When AlGaSb2 (R3m) (2 + 2 superlattice) is calculated with r2SCAN, the volume is 29.2 Å³/atom.

We ran HSE06 on CoPdAu2In (P3m1, #156) (remark: not the ground state) and found that its formation energy is -0.23 eV/atom.

We ran r2SCAN on GaN (Cmc21) and found that its shear modulus (Hill average) is 111.3 GPa, its Young's modulus (Hill average) is 280.4 GPa, its Poisson's ratio (Hill average) is 0.260, its longitudinal speed of sound in a polycrystal is 7.509 km/s, its transverse speed of sound in a polycrystal is 4.279 km/s and its elastic Debye temperature is 628.5 K. In experiments on GaN (P63mc), the shear modulus is 123 GPa (isotropic average of measured elastic constants), the Poisson's ratio is 0.255 (isotropic average of measured elastic constants) and the transverse speed of sound is 4.44 km/s (from the single-crystal elastic constants). In experiments on GaN (hexagonal, P63mc), the Young's modulus is 305 GPa (Voigt average of measured single-crystal stiffnesses). In experiments on GaN (wurtzite, P63mc), the longitudinal speed of sound is 8 km/s and the Debye temperature is 600 K.

When Ca2Au2Ag2SiGe3 (C2, #5) is calculated with PBEsol, the formation energy is -0.43 eV/atom.

We ran BEEF-vdW on RbCdYF6 (P312) (remark: without LO-TO splitting) and found that its highest zone-center phonon frequency is 426 cm-1.

When Au4SbPBi2 (I-4) is calculated with HSE06, the density of states within about 0.2 eV of the Fermi level is 0.373 states/eV per atom.

We ran HSE06+BSE on MgHfN2 (R-3m) (on the lattice of MgTiN2) and found that its refractive index at 589 nm with excitons is 3.113.

When HgPb2I3Cl (Cm, #8) is calculated with HISS, the highest zone-centre vibration of the computed cell is 149.4 cm⁻¹.

We ran GW (G₀W₀@HSE06) on hexagonal BN (ε = +3.6% along [1-100], all other strain components zero) and found that its theoretical band gap is 6.15 eV. In experiments on unstrained BN (hexagonal, P63/mmc), the band gap is 6.0 eV.

When Ba2MgCl6 (P-62m, #189) is calculated with r2SCAN (remark: doubtful: two programs disagree under PBEsol), the birefringence (extraordinary less ordinary index) is -0.026.

When Ba2ZrNbO6 (Fm-3m) (at 2 GPa) is calculated with r2SCAN, the density of states within about 0.2 eV of the Fermi level is 0.217 states/eV per atom.

When SnGeO3 (R3m, #160) is calculated with rSCAN (remark: doubtful: it includes the strain energy of another functional's geometry), the formation energy is -1.44 eV/atom.